Calculated properties

crystal	symmetry	system	theory	calculated bandgap energy [eV]	lab value
rhombohedral Co8Ge5Si3	#146	pressurized to 3 GPa	revPBE	0.00	-
tetragonal Al3AuGd	#107	-	PBEsol	0.00	-
hexagonal BiHf3	#194	in the Ti3Bi lattice	HSE06	0.00	-
Fe3Rh	Fm-3m	on the lattice of Fe3Al	WC	0.00	-
Al4C2Ge	R3m	at 16 GPa	LAK	0.00	-
orthorhombic Al2CuAg	#25	-	PBE+D4	0.00	-
LaLuO3	P3m1	+2% uniaxial strain along [0001], other dimensions held	r2SCAN	4.54	LaLuO3 (Pnma): optical gap 5.6 eV (at an unstated temperature, on a single crystal)
LiLaP2O7	I-4m2	-	LAK	0.28	-
rhombohedral LaCd2SbO6	#148	-	GW (G0W0 from PBEsol)	3.16	-
hexagonal Nb2SrBa3O9	#194	under biaxial strain of -2.25% in the (0001) plane, other dimensions fixed	HSE06@PBE	5.39	-
cubic ScF3	-	-	PBE0	9.65	-
monoclinic Mo2TaCN2	#8	+1.6% biaxial strain parallel to (100)	PBEsol	0.00	-